First-principles data

PBEsol0 run on antiperovskite AsMg3N finished: calculated band gap = 3.00 eV
r2SCAN+D3(BJ) run on P2S6Ti (R3) finished: hole mass (harmonic mean over directions) = 1.216 m_e
r2SCAN0 run on chalcopyrite CuGaS2, biaxially strained by +1.5% in the (001) plane finished: calculated band gap = 3.06 eV; vs experimental value: unstrained CuGaS2 (chalcopyrite, I-42d): band gap 2.43 eV
DFT (r2SCAN) run on ordered Mg0.2Cd0.8S (R3m), biaxially strained by -3.6% in the (11-20) plane finished: volume = 24.0 Å³ per atom
DFT (r2SCAN) run on Cd2S3Zn (P-3m1) (remark: doubtful) finished: static dielectric constant = 61.5
hybrid DFT (HSE06) run on ordered Al0.25In0.75O (Amm2) finished: formation energy = -1.65 eV per atom
PET-MAD-S 1.6 (machine-learned potential) run on CGe3 (P3m1) finished: volume = 17.0 Å³ per atom
hybrid DFT (HSE06) run on C11b PdTi2, -0.75% [100] uniaxial strain finished: lowest optical phonon at the zone centre (negative if imaginary) = 150.3 cm⁻¹
DFT (r2SCAN) run on InLa (Cmcm) finished: density of states within about 0.2 eV of the Fermi level = 0.932 states/eV per atom, mean Fermi velocity = 2.155 10⁵ m/s, Drude plasma energy (mean over directions) = 1.806 eV, resistivity times mean free path, ρλ (mean over directions) = 38.59 10⁻¹⁶ Ω m²
DFT (PBEsol) run on SrCaNBr (R-3m), on the lattice of SrCaNI (remark: without LO-TO splitting) finished: highest zone-center phonon = 428 cm⁻¹
hybrid DFT (HSE06) run on AlAs5Ga2La2 (I-4m2) finished: calculated band gap = 0.46 eV
rSCAN run on Bi2S3 (R-3c), +1.6% [0001] uniaxial strain finished: volume = 27.8 Å³ per atom; vs experimental value: unstrained Bi2S3 (Pnma): volume 25.11 Å³/atom (diffraction)
PET-OMat-S (machine-learned potential) run on FeIrPtTi (Pmmm) finished: formation energy = -0.63 eV per atom
DFT (LDA) run on ordered Cd0.25Hg0.25Zn0.5Te (P-42m) finished: volume = 30.4 Å³ per atom
DFT (PBEsol) run on TaAgCo4 (F-43m), on the lattice of TaRhCo4 finished: mean distance to the nearest neighbour = 2.461 Å, mean distance from the Ag site to its 16 nearest neighbours = 2.761 Å
HSEsol run on BiN2F5 (Immm) finished: calculated band gap = 4.36 eV